Crystal  Symmetry  System  measured  Method  Result
Ga$_{2}$TeSe  R3m, rhombohedral  +3% biaxial strain in (0001), no Poisson relaxation  GaTe0.5Se0.5 (alloy, monoclinic, C2/m): band gap = 1.8 eV (nanostructure, photoluminescence)  rev-vdW-DF2  calculated smallest direct gap 0.419 eV
BaZn4GeSi2  P4/mmm  -  -  optB88-vdW  density of states within about 0.2 eV of the Fermi level 0.236 states/eV per atom
SnGeSi2O8  Cmmm  -  -  PET-OMat-S (machine-learned potential)  shear modulus (Hill average) 134.9 GPa; Young's modulus (Hill average) 337.1 GPa; Poisson's ratio (Hill average) 0.249; longitudinal speed of sound in a polycrystal 8.613 km/s; transverse speed of sound in a polycrystal 4.976 km/s; elastic Debye temperature 775.5 K
FePt2Ni  Cmmm  -  -  optB88-vdW  net moment 1.2 μB/atom
Sc$_{4}$As$_{3}$S  Cmmm, orthorhombic  constrained to the Sc$_{4}$As$_{3}$Se lattice  -  MS-B86bl  calculated band gap 0.0 eV
vacancy-ordered double perovskite cesium hexabromostannate  Fm-3m, cubic  -  -  HSE06  calculated smallest direct gap 2.521 eV
Cd$_{3}$HgSb$_{4}$As$_{3}$P  R3m, rhombohedral  -  -  HISS  volume 25 Å³/atom
Al$_{5}$P$_{2}$As$_{2}$Sb  I-4m2, tetragonal  -  -  PET-OMat-S (machine-learned potential)  volume 24 Å³/atom